Experimentally, unstrained I1 Li1 O3 (P63) has a volume of 13.44 Å³/atom (diffraction). PET-OMat-S+D3(BJ) (machine-learned potential) gives I1 Li1 O3 [P6_3] (uniaxial strain ∥ [0001]: +2%) a volume of 13.1 Å³/atom.

In experiments on Ge (Fd-3m), the shear modulus is 56.46 GPa, the Young's modulus is 131.6 GPa (isotropic aggregate from single-crystal elastic constants), the C11 is 129 GPa (cubic, single crystal, 298 K), the C12 is 48 GPa (cubic, single crystal, 298 K) and the C44 is 67.3 GPa (diamond structure, elastic wave velocity). DFT-LDA gives diamond-cubic Ge a shear modulus (Hill average) of 55.07 GPa, a Young's modulus (Hill average) of 132.0 GPa, an elastic constant C11 of 127.9 GPa, an elastic constant C12 of 45.32 GPa and an elastic constant C44 of 66.76 GPa.

GGA-PBE predicts that Hg1 La4 Se8 Zn1 [I-4] (+2% biaxial strain in (001), no Poisson relaxation) has an electron effective mass of 0.41 m_e.

Experimentally, O5 Ta1 V1 (Pnma) has a volume of 16.19 Å³/atom (diffraction). SevenNet-l3i5 (machine-learned potential) gives O5 Ta1 V1 [C2/m] a volume of 13.1 Å³/atom.

GGA-PBE predicts that Al2MnAg [P4/mmm] (on the lattice of Al2MnCu) has a theoretical band gap of 0.00 eV.

SCAN predicts that Al1 In1 Sb2 [F-43m] (remark: doubtful: it includes the strain energy of another functional's geometry) has an energy relative to the P-4m2 order of 6.391 meV/atom.

MS2 gives Co4NiGe [P-6m2] (at 7.5 GPa) a magnetic moment of 1.06 μB/atom.

GGA-PBEsol gives O2 S1 Se1 Sr2 [Cc] (biaxially strained by +2% in the (001) plane) a longest distance from S to its first shell of neighbours of 1.711 Å and a strain normal to the (001) plane of -1.736 %.

PBE+D3(BJ) gives Ba1 S1 Se1 [Cc] (remark: without LO-TO splitting) a highest zone-center phonon of 327 cm-1.

GGA-PBEsol predicts that Al1 B2 In1 P4 [Amm2] (uniaxial [001] strain of +2%, laterally clamped) has an energy relative to the unstrained cell of 4.532 meV/atom and a uniaxial stress, positive in tension of 4.306 GPa.

GGA-PBE predicts that In2O [Pn-3m] (remark: without LO-TO splitting) has a highest zone-center phonon of 255 cm-1.

PBE0@PBE predicts that a sheet of BiSbSeTe2 (+3% biaxial strain in its plane) (remark: doubtful) has an ionization potential of 5.99 eV.